Computed values

crystal; space group; system; measured; theory; remark; result
Co3Ag3Sn2; R3m; in the ferromagnetic phase; -; LDA; -; "DOS within ~0.2 eV of E_F 0.947 states/eV per atom; spin polarization P close to the Fermi level -51.69 %; maximum local spin moment 1.638 μB"
rock-salt rubidium bromide; Fm-3m; ε_biax = +3% in the (110) plane, all other strains zero; -; PBEsol; -; "directional harmonic mean hole mass ⟨1/m_h*⟩⁻¹ 1.510 m₀; strain energy per atom 4.127 meV per atom; average of the two in-plane principal stresses (tension taken as positive) 0.865 GPa"
4H-silicon carbide; -; starting from P63mc structure 1; band gap 3.3 eV (4H); HSE06+D3(BJ); doubtful: the step to a band edge, which was taken from another method's bands, may not hold here; computed E_g 3.19 eV
ZrSnSe4; P2/m; -; -; LDA; -; lowest zone-center optical phonon frequency (negative if imaginary) 37.85 cm-1
Ge3Si; P3m1; +2.4% biaxial strain in the (0001) plane, other dimensions held; -; Tersoff (force field); -; lowest zone-center optical phonon frequency (negative if imaginary) 77.21 cm-1
alpha-quartz silica; P3221; pressurized to 4 GPa; SiO2 (quartz, P3121) at ambient pressure: band gap 9.0 eV (approximate); HSEsol; -; computed E_g 7.95 eV
Cd3Ag2; P4/mmm; -; -; PBEsol; -; DOS within ~0.2 eV of E_F 0.241 states/eV per atom
Pb2TiHfO6; P4/mmm; pressurized to 2 GPa; -; GLLB-SC; doubtful; electron effective mass 0.97 m₀
ScGaMgO4; R3m; +3% biaxial strain in the (10-10) plane; -; PET-MAD-S 1.6 (machine-learned potential); -; mean atomic volume 11.6 Å3/atom
Ni2AgSn; Fm-3m; -; -; PBE; -; lowest zone-center optical phonon frequency (negative if imaginary) 135.4 cm-1
HAlO2; Cmc21; -; volume 8.16 Å³/atom (diffraction); LDA; -; mean atomic volume 7.5 Å3/atom
CuPt-ordered In2PAs; R3m; +1% biaxial strain in the (0001) plane; -; PBEsol; -; ε_⊥ (normal to the (0001) plane) -0.610 %
Ta2NbWO8; P2/m; -; -; PET-MAD-S 1.6 (machine-learned potential); -; lowest zone-center optical phonon frequency (negative if imaginary) 75.86 cm-1
NiAuSn8; C222; -; -; vdW-DF-cx; -; formation energy per atom -0.10 eV/atom
CoNi2Cu; R3m; +2.4% uniaxial strain along [11-20], other dimensions held; -; PET-OMat-S (machine-learned potential); -; "strain energy per atom 5.925 meV per atom; σ_uniaxial (tensile > 0) 6.925 GPa"
EuMn2P2; P-3m1; -; -; SevenNet-l3i5 (machine-learned potential); -; mean atomic volume 17.1 Å3/atom
cubic antiperovskite Ni3ZnN; -; -; -; WC; -; DOS within ~0.2 eV of E_F 0.674 states/eV per atom
CaSrTi2O6; Pmm2; (001) in-plane biaxial strain of -0.5%; -; r²SCAN; -; "strain energy per atom 0.581 meV per atom; average of the two in-plane principal stresses (tension taken as positive) -1.565 GPa"
HfZr3S8; Amm2; -; -; PBE; -; electron effective mass 0.19 m₀
Ti2PtNiSi4; Pm; (001) in-plane biaxial strain of -1.6%; -; MACE-MPA-0 (machine-learned potential); -; "strain energy per atom 2.229 meV per atom; average of the two in-plane principal stresses (tension taken as positive) -1.518 GPa"
HfWO5; Pm; -; -; MACE-MPA-0 (machine-learned potential); -; lowest zone-center optical phonon frequency (negative if imaginary) -99.37 cm-1
C49-titanium disilicide; -; (001) in-plane biaxial strain of +0.75%; -; TPSS; doubtful: the average over energy may be far from the value at the Fermi level itself, and can even change the other way; DOS within ~0.2 eV of E_F 0.266 states/eV per atom
TaMoTe4; P-6m2; -; -; r2SCAN+rVV10; -; DOS within ~0.2 eV of E_F 0.480 states/eV per atom
Pb3S2Se; P-3m1; -; -; PBEsol; without LO-TO splitting; top zone-centre optical mode 228 cm-1